Cu2Nb8O21 (C2/m): calculated and measured properties

Volume
- lab: 10.94 Å³/atom (223 K, diffraction)
- calculated, r2SCAN: 11 Å³/atom
- calculated, HSE06: 10.9 Å³/atom
- calculated, r²SCAN+rVV10: 10.93 Å³/atom

Band gap
- lab: 1.65 eV (powder, UV-vis diffuse reflectance)
- calculated, r²SCAN+rVV10: 1.05 eV
- calculated, r2SCAN: 1.04 eV
- calculated, HSE06: 2.11 eV